How well do first-principles methods describe AgAuTe4 (P2/c)?

Band gap: calculated: LDA 0.00 eV; optB86b-vdW 0.00 eV; vdW-DF3-opt2 0.00 eV; HSEsol 0.00 eV; BLYP 0.00 eV; PBEsol 0.00 eV; r2SCAN, corrected for spin-orbit coupling 0.00 eV; HSE06 0.00 eV; PBE+D3(BJ) 0.00 eV; PBE 0.00 eV; r²SCAN 0.00 eV; optB88-vdW 0.00 eV; OFR2 0.00 eV; mBJ 0.00 eV | lab: 0 eV (metallic, no gap)
Volume: calculated: PBE0 29.66 Å³/atom; r2SCAN+D3 28.36 Å³/atom; HSE06 29.5 Å³/atom; optB86b-vdW 27.9 Å³/atom; rVV10 29.91 Å³/atom; MS2 27.25 Å³/atom; LDA 25.89 Å³/atom; MACE-MPA-0 (machine-learned potential) 29.62 Å³/atom; r²SCAN 29.43 Å³/atom; AM05 27.29 Å³/atom; LAK 32.93 Å³/atom; PBEsol 26.85 Å³/atom; HSE06+D3 26.62 Å³/atom; PBE 29.45 Å³/atom | lab: 27.81 Å³/atom (diffraction); 27.76 Å³/atom (diffraction)
Highest zone-center phonon (calculated without LO-TO splitting): calculated: r²SCAN 170 cm⁻¹; PBEsol 169.2 cm⁻¹; SCAN 176 cm⁻¹; B3LYP 172 cm⁻¹; PET-OMAD, harmonic, on a structure that the potential relaxed and DFT didn't 163 cm⁻¹; revPBE 161 cm⁻¹; vdW-DF2 139 cm⁻¹; LDA 171 cm⁻¹; LAK 168 cm⁻¹; r2SCAN+D3 173 cm⁻¹; optB86b-vdW 163 cm⁻¹; r2SCAN+rVV10 172 cm⁻¹; RPBE 160 cm⁻¹; PBE 163 cm⁻¹ | lab: 158 cm⁻¹ (300 K, polarized Raman)